Simulation summary

Task: estimate the r2SCAN meta-GGA result for hexagonal RuSr3Sb3 (P6_3/mcm).
Answer: E_f -0.66 eV/atom

In the lab, ZrSeS (alloy, P-3m1) shows a band gap of 1.32 eV (optical absorption).
Task: estimate the GW (G₀W₀@r2SCAN) result for ZrSeS (P21/m) (start: r²SCAN).
Answer: computed bandgap energy 1.56 eV

Q: What does r2SCAN+U give for cubic Ru2Zn2Cu3NaO12 (Pn-3)?
A: The G is 82 GPa and the modulus of elasticity is 214 GPa.

Task: estimate the r2SCAN meta-GGA result for cubic In3Pd4Ge (Im-3m).
Answer: atomic volume 17.1 A^3/atom